We ran MACE-MPA-0 (machine-learned potential) on Rh5Cr in No. 65 (remark: without LO-TO splitting) and found that its ω_max(Γ) is 216 cm-1.
We ran r2SCAN meta-GGA on ζ-Ti4N3 and found that its E_form is -1.78 eV/atom.
We ran r2SCAN+rVV10 on AlZn2AgTe4 in No. 121 and found that its calculated bandgap energy is 1.62 eV.
As measured, unstrained TiCu2Rb2S4 (P42/mcm) has a = 5.605, c = 13.154 Å (153 K, diffraction). When TiCu2Rb2S4 in No. 132 (biaxially strained by -0.5% in the (001) plane) is calculated with r2SCAN meta-GGA, the unit cell dimension a is 5.565 angstrom, the unit cell dimension c is 13.34 angstrom, the density is 3.812 g cm⁻³, the mean nearest-neighbour (NN) spacing is 2.555 angstrom, the shortest Ti–X distance (X in the first shell) is 2.274 angstrom and the largest Ti–ligand distance in the first coordination shell is 2.274 angstrom.
Experimentally, In2Zn2S5 (R3m) has a band gap of 2.7 eV (IIIa, 300 K, direct, E perpendicular to c, absorption). We ran HSE06+D3 on In2Zn2S5 in No. 160 and found that its calculated minimum direct band gap is 1.034 eV.
When La2Mn2O5 in Pbam (+3% shear strain between [001] and [010]) is calculated with HSE06 hybrid DFT, the total magnetic moment per atom is 0.89 Bohr magnetons per atom.
We ran rVV10 on VMo3S7Se in Cm (-3% uniaxial strain along [001], other dimensions held) and found that its calculated bandgap energy is 0.00 eV.
When ZrMnO4 in P21/c (at 3 GPa) is calculated with HSE06 hybrid DFT, the calculated bandgap energy is 2.42 eV.
When β′-AlNi2Ti (biaxially strained by -0.8% in the (001) plane) is calculated with r2SCAN meta-GGA, the V/N is 12.4 A^3/atom.
We ran WC on ZrScMg in No. 107 and found that its E_form is -0.04 eV/atom.
We ran SevenNet-0 (machine-learned potential) on Sc2Ca2O5 in No. 123 (remark: without LO-TO splitting) and found that its ω_max(Γ) is 736 cm-1.
When Si2H2Cl4 in No. 14 is calculated with r2SCAN+rVV10, the average distance from the Si site to the atoms in its nearest-neighbour shell is 1.475 angstrom.
We ran DFT (PBEsol) on RhCa2 in No. 62 and found that its E_form is -0.26 eV/atom.
When C6H4BCl3N2Se in C2/m is calculated with HSE06+D3(BJ) (remark: doubtful), the hole effective mass (harmonic mean over directions) is 2.346 mₑ.
When OsCs2Cl2Br4 in No. 139 is calculated with SevenNet-0 (machine-learned potential), the lowest ω_opt(Γ) (< 0 if imaginary) is 15.33 cm-1.
We ran r2SCANh on Ag2BaNb2O7 in I4/mmm and found that its calculated minimum direct band gap is 2.612 eV.
We ran HSE06 hybrid DFT on Ni2Mo3Nb4 in No. 164 (remark: doubtful: it includes the strain energy of another functional's geometry) and found that its E_form is 0.09 eV/atom.
We ran MN12-SX on HfNbS4 in P2/m and found that its calculated bandgap energy is 0.00 eV.
When Hf4MoIr3 in I4/mmm is calculated with DFT (PBEsol), the density of states within about 0.2 eV of the Fermi energy is 0.383 states/eV per atom, the VRH shear modulus G is 90.79 GPa, the Young's modulus (Voigt–Reuss–Hill average) is 239.0 GPa, the elastic stiffness coefficient c11 is 343.1 GPa, the elastic stiffness coefficient c12 is 164.7 GPa and the elastic stiffness coefficient c13 is 141.6 GPa.
We ran r2SCAN meta-GGA on kesterite SnHgCu2Se4 and found that its reflectivity at 589 nm is 31.69 %, its real part of the complex refractive index at 589 nm is 3.035, its extinction coefficient κ (λ = 589 nm) is 1.221, its real part of the complex refractive index at 193 nm is 2.074 and its extinction coefficient κ (λ = 193 nm) is 1.735.
When MgNbVO6 in Cm is calculated with AM05, the calculated bandgap energy is 2.70 eV.
We ran rev-vdW-DF2 on MoP2 in No. 12 and found that its density of states within about 0.2 eV of the Fermi energy is 0.247 states/eV per atom.
When Ti2Co2Pd2GaAl in P-4m2 (on the lattice of Mn2Co2Pd2GaAl) is calculated with HSE03, the total magnetic moment per atom is 0.49 Bohr magnetons per atom.
We ran DFT (PBEsol) on UFeAl in P-62m and found that its V/N is 15.7 A^3/atom.